Comparing methods with experiment: band gap

spinel HgCr2S4. Experiment gives 1.4 eV (optical gap, optical absorption edge). Calculations give 0.00 eV with PBEsol, 0.00 eV with PBE, 0.00 eV with optB86b-vdW, 1.67 eV with PBE0 and 0.00 eV with LDA.

Li2CdSnS4 (Pmn21). Measurements give 3.26 eV (powder, diffuse reflectance). Calculations give 1.92 eV with PBEsol, 1.84 eV with LDA, 3.07 eV with HSE06, 3.01 eV with HSEsol and 3.16 eV with mBJ.

Tl2In2SeS3 (C2/c). Experiment gives 2.18 eV (layered, TlInS2 structural analog, 300 K, optical transmission and reflection). Calculations give 2.22 eV with DD-RSH-CAM with spin-orbit coupling, 2.06 eV with HSE06 and 1.70 eV with r²SCAN+rVV10.

YMn2O5 (Pbam). In the lab it is 1.21 eV (optical gap). Calculations give 1.77 eV with r²SCAN+U, 1.42 eV with r²SCAN+rVV10, 1.46 eV with r²SCAN and 3.08 eV with HSE06.

LiNb3O8 (P21/c). Measurements give 3.76 eV (powder, diffuse reflectance). Calculations give 4.83 eV with GW (G₀W₀@r²SCAN), 4.64 eV with HSE06, 3.15 eV with PBEsol, 3.60 eV with r²SCAN and 5.49 eV with PBE0.

MgCu2-type ZrZn2. In the lab it is 0 eV (a metal, no gap). Calculations give 0.00 eV with PBE, 0.00 eV with r²SCAN, 0.00 eV with LDA (VWN), 0.00 eV with LDA and 0.00 eV with PBEsol.

Ba2FeSbS5 (Pnma). Experiment gives 0.95 eV (orthorhombic Pnma, powder, UV-vis-NIR absorption). Calculations give 1.33 eV with r²SCAN+rVV10 and 2.26 eV with HSE06.

Th2Pd (I4/mcm). Experiment gives 0 eV (C16, a metal, no gap). Calculations give 0.00 eV with LDA, 0.00 eV with r²SCAN, 0.00 eV with PBEsol, 0.00 eV with r²SCAN+SOC and 0.00 eV with PBE.

Ag5IO6 (R-3c). Experiment gives 1.4 eV (optical). Calculations give 1.28 eV with evGW0, on the r²SCAN structure, 0.09 eV with PBEsol, 1.44 eV with B3LYP, 1.12 eV with HSE06 and 0.11 eV with PBE.

CaBi3 (Pm-3m). Experiment gives 0 eV (a metal, no gap). Calculations give 0.00 eV with LDA, 0.00 eV with PBE, 0.00 eV with r²SCAN, 0.00 eV with PBEsol and 0.00 eV with PBE+D3.

rhombohedral CrCl3. In the lab it is 1.76 eV (optical gap, single crystal, low-temperature absorbance). Calculations give 2.39 eV with r²SCAN, 2.06 eV with PBEsol+DMFT, 4.32 eV with GW (G₀W₀@r²SCAN), 1.66 eV with optB88-vdW and 1.41 eV with LDA.

BaSe3 (P-421m). Measurements give 1.6 eV (powder, optical absorption edge). Calculations give 0.98 eV with PBE, 2.53 eV with PBE0, 0.94 eV with PBEsol, 0.86 eV with LDA and 2.48 eV with GW (G₀W₀@HSE06).

SrMg3SiN4 (I41/a). Experiment gives 3.9 eV. Calculations give 2.64 eV with PBE+D3, 2.43 eV with PBE, 2.73 eV with revPBE+D3, 2.79 eV with LDA and 4.51 eV with PBE0.

ZrGe (Pnma). Measurements give 0 eV (metallic, no gap). Calculations give 0.00 eV with PBE, 0.00 eV with HSE06, 0.00 eV with r²SCAN+D3(BJ), 0.00 eV with PBEsol and 0.00 eV with r²SCAN.

UPdSn (P63/mmc). In the lab it is 0 eV (CaIn2 type, a metal, no gap). Calculations give 0.00 eV with HISS, 0.00 eV with PBEsol, 0.00 eV with r²SCAN, 0.00 eV with PBEsol+D3(BJ) and 0.00 eV with PBEsol+SOC.

GdMo6Se8 (R-3). Measurements give 0 eV (PbMo6S8 type, a metal, no gap). Calculations give 0.00 eV with r²SCAN.